Simulation summary

WRe<sub>6</sub>B<sub>3</sub> (P6<sub>3</sub>mc) was studied in r2SCAN, where its calculated bandgap energy equals 0.0 eV.
Within PBE, CaZnSn (P6<sub>3</sub>mc) is found to have a density of 5.14 g/cm³, an E<sub>hull</sub> (compound itself excluded from the hull) of -58 meV atom⁻¹, a cohesive energy E<sub>c</sub> of 2.58 eV/atom and a DOS at the Fermi level of 0.127 per eV per atom.
Within r2SCAN, LiAg<sub>2</sub>VS<sub>4</sub> (P-42m) is found to have a density of 3.80 g/cm³ and a cohesive energy E<sub>c</sub> of 3.65 eV/atom.
Within PBE, CsNaFe2O4 (Pma2) is found to have an atomic volume of 17 Å^3/atom.
Within r2SCAN, Ho<sub>3</sub>RhAu<sub>2</sub>Cd<sub>3</sub>H<sub>3</sub> (P-62m) is found to have an atomic volume of 17 Å^3/atom.
BSF (P-3m1) was studied in rev-vdW-DF2, where its density equals 2.45 g/cm³.
BaCuSi2O6 (I4/mmm) was studied in r2SCAN, where its ΔH<sub>f</sub> equals -2.7 eV/atom.
NaZnScF<sub>6</sub> (P4<sub>2</sub>nm) was studied in r2SCAN, where its magnetic moment per atom equals 0.0 μ_B/atom.
Within r2SCAN, Li3TaO4 (P2/c) is found to have an atomic volume of 9 Å^3/atom. As measured, it has a volume of 9.40 Å³/atom (diffraction).
Within HSE06+D3, TlAsO2 (Cc) is found to have a ΔH<sub>f</sub> of -1.0 eV/atom.
Within PBEsol+DMFT at 600 K with no U on the anions, paramagnetic, lambda-manganese dioxide (double counting: following, kelvin: 600) is found to have a band gap of the paramagnetic state from DMFT of 1.8 eV, a largest dynamically screened local magnetic moment along a single axis in the paramagnetic phase (DMFT) of 2.9 μB and a largest equal-time local moment along one axis in DMFT of 3.12 μB. Experiment gives MnO2 (β) a band gap of 0.26 eV (thermal gap from intrinsic conduction, intrinsic conductivity vs temperature).
Within r2SCAN, SrCoPH (P4/nmm) (remark: the magnetic order is undecided) is found to have a magnetic moment per atom of 0.1 μ_B/atom.